Calculated properties

* TaNbS$_5$ (Pmm2): PBE (remark: doubtful: it relaxed to a cell whose proportions differ from the given one's by over 8%) volume 30.4 Å³/atom
* hexagonal Ni$_2$In (P6$_3$/mmc), under 6 GPa: PBEsol volume 13.0 Å³/atom; vs measured: Ni2In (P63/mmc) at ambient pressure: volume 12.97 Å³/atom (diffraction)
* InN (F-43m): SevenNet-l3i5 (machine-learned potential) volume 16.2 Å³/atom; vs measured: InN (P63mc): volume 15.39 Å³/atom (diffraction)
* L12 ScIn$_3$: PBE volume 23.4 Å³/atom; vs measured: volume 22.18 Å³/atom (diffraction)
* TiNbAl$_6$ (Cmmm): r2SCAN volume 15.7 Å³/atom
* merenskyite (palladium ditelluride), biaxially strained by -1% in the (0001) plane: PBE volume 24.9 Å³/atom; vs measured: unstrained PdTe2 (P-3m1): volume 23.90 Å³/atom (113 K, diffraction)
* Hg3Zn5Se8 (Pm), +2% biaxial strain in the (001) plane: Stillinger-Weber (force field) volume 25.2 Å³/atom
* NbWS$_2$Se$_2$ (P3m1), biaxially strained by +2% in the (0001) plane: GFN1-xTB (tight binding) volume 18.2 Å³/atom
* alpha-MoO3 (Pnma), -1% uniaxial strain along [100]: rev-vdW-DF2 volume 12.7 Å³/atom; vs measured: unstrained MoO3 (Pnma): volume 12.69 Å³/atom (diffraction)
* FeCoGa2 (P4/mmm), -2.4% uniaxial strain along [110]: PBEsol volume 11.4 Å³/atom
* Mg$_5$Au (R32): PBE volume 20.4 Å³/atom
* HgSiNP (P3m1): PET-OMat-S (machine-learned potential) volume 17.7 Å³/atom
* TaSi$_4$CGe$_4$ (R3m): PBE volume 19.8 Å³/atom
* ordered HgS$_{0.8}$Te$_{0.2}$ (I$\bar{4}$m2): PBEsol volume 27.2 Å³/atom
* ordered Zr$_{0.5}$Ti$_{0.5}$N (C2/m): r2SCAN volume 10.9 Å³/atom
* Ti$_2$SnO$_6$ (C2), biaxially strained by +2% in the (001) plane: PET-OMat-S (machine-learned potential) volume 20.8 Å³/atom
* Ru2CoNi (P-6m2): SevenNet-0 (machine-learned potential) volume 12.5 Å³/atom
* SrLaCuO$_4$ (Fmm2): MACE-MPA-0 (machine-learned potential) volume 13.5 Å³/atom
* Cd8S7Se (P3m1): LDA volume 24.1 Å³/atom
* BaSrMnWO6 (F-43m): SevenNet-0 (machine-learned potential) volume 14.1 Å³/atom
* ordered Si$_{3.5}$Ge$_{0.5}$C$_3$ (Cm), under 4 GPa: GFN1-xTB (tight binding) volume 12.7 Å³/atom
* ordered In$_{0.5}$Ga$_{0.5}$Sb (P3m1), biaxially strained by -1% in the (0001) plane: PBEsol volume 30.9 Å³/atom
* Ge$_2$Si (I$\bar{4}$m2): r2SCAN volume 21.8 Å³/atom
* ordered SrZr$_{0.5}$Ti$_{0.5}$O$_3$ (P4/mcc), biaxially strained by +3% in the (001) plane: rigid-ion Morse (force field) (remark: doubtful) volume 13.7 Å³/atom